NdOCl (P4/nmm) was studied in PBE0 (remark: 4f levels left out), where its calculated bandgap energy equals 6.88 eV. In the lab, NdOCl (P4/nmm) shows a band gap of 4.57 eV (nanostructure).
Within r²SCAN, the (001) surface of Zr4Si7 (P-4m2) is found to have a γ$_{surf}$ of 1.83 J m⁻².
BCa$_2$ClN$_2$ (No. 166) was studied in r²SCAN, where its shear elastic modulus equals 24 GPa and its Young modulus equals 65 GPa.
Within r²SCAN, Ti5Ge3 (P63/mcm) is found to have a ρ$_{ph}$(300 K) along the best-conducting direction (r2SCAN, SOC-corrected where applicable) of 36.64 μΩ cm.
Within phonons alone in PBEsol, at 300 K, Be$_2$MoNb$_4$Si (No. 140) is found to have an electron mean free path at room temperature of 3.4 nm.
Within r²SCAN, GeO2 (I41/amd) (temperature: 300, grain: 20) is found to have a lattice thermal conductivity along the c axis at room temperature (BTE, r2SCAN) of 33.11 W/m-K. Experimentally, GeO2 (P42/mnm) has a thermal conductivity of 52.9 W/(m K) (film, 1100 nm, along c, 300 K, time-domain thermoreflectance).
Within r²SCAN, Al$_2$NiSc (No. 123) (remark: the magnetic order is undecided) is found to have a magnetic moment per atom of 0.10 Bohr magnetons per atom.
Cr$_2$N$_3$Nb (No. 194) was studied in r²SCAN, where its compression modulus equals 292 GPa.
AgLiLu$_2$Mg$_8$S$_{12}$ (No. 1) was studied in HSE06, where its calculated minimum direct energy gap equals 3.62 eV.
Within r²SCAN, Ba$_2$CuTe$_4$ (No. 115) is found to have a magnetic moment per atom of 0.00 Bohr magnetons per atom.
Within r2SCAN+rVV10, the (001) surface of Bi$_2$Th (No. 129) is found to have a γ$_{surf}$ of 0.76 J m⁻².
AlF$_{12}$Mn$_2$Na$_5$ (No. 2) was studied in r2SCANh, where its magnetic moment per atom equals 0.00 Bohr magnetons per atom.
CsErO2 (Pbca) (temperature: 300) was studied in Boltzmann equation in r2SCAN+rVV10, where its r2SCAN BTE mode-averaged phonon linewidth normalized by frequency at room temperature equals 14.40 %.
BaBiHMg (No. 129) was studied in HSE06, where its calculated bandgap energy equals 1.20 eV.
The (103) surface of S$_8$SeTa$_3$ (No. 11) was studied in r2SCAN+D3, where its WF equals 5.22 eV.
La$_4$Sn$_3$ (No. 220) was studied in HSE06, where its magnetic moment per atom equals 0.00 Bohr magnetons per atom.